- Sn3SeS2O3, 2D form: HSE03 calculated band gap 2.51 eV
- Ga5P2As3 (space group Cm), (010) surface, 7.9 Å film: PBEsol calculated band gap 0.98 eV; vs observed: bulk GaAs0.6P0.4 (alloy, F-43m): band gap = 1.91 eV (300 K)
- Ti2FeCo (space group P4/mmm): r2SCAN calculated band gap 0.00 eV
- Sc2Ge2Se5 (space group P-3m1), 2D form, N = 2 layers: HSE06 calculated band gap 1.33 eV
- InAlSSe (space group P3m1): optB88-vdW calculated band gap 1.26 eV
- W3MoS4Te2Se2 (space group Pm): rev-vdW-DF2 calculated band gap 0.69 eV
- SnGe(001) surface (space group Pmma), d_slab = 6.2 Å, hydrogen termination: r2SCAN+SOC calculated band gap 0.91 eV
- SnGeSb2Te5 (space group Cm): PW91 calculated band gap 0.00 eV
- BaSrTe2 (space group P4/mmm): r2SCAN0 calculated band gap 3.24 eV
- MoW3S8, 2D form: HSE06@PBE calculated band gap 2.38 eV
- KTiSe2 (space group R3m), (11-20) surface, 7.5 Å film: PBE (remark: doubtful: so small a gap may close between the k-points) calculated band gap 0.09 eV
- CaAl2Si2-type BaCd2As2(10-11) surface, 3.5 Å thick layer: HSE06 calculated band gap 1.55 eV; vs observed: bulk BaCd2As2 (CaAl2Si2-type trigonal, P-3m1): band gap = 0.4 eV (ceramic, four-probe electrical resistivity versus temperature)
- Na5Cl3I2(100) surface (space group C2/m), 18.4 Å thick layer: PBEsol calculated band gap 3.45 eV
- InGaAlP3(010) surface (space group Imm2), 4.0 Å thick layer: PBE calculated band gap 1.68 eV
- SnTe2 (tin ditelluride) (space group Pa-3): LDA calculated band gap 0.00 eV
- β-TaNO(001) surface, 7.7 Å thick layer: HSE06@PBE calculated band gap 3.20 eV; vs observed: bulk TaNO (P21/c): band gap = 2.5 eV (approximate value)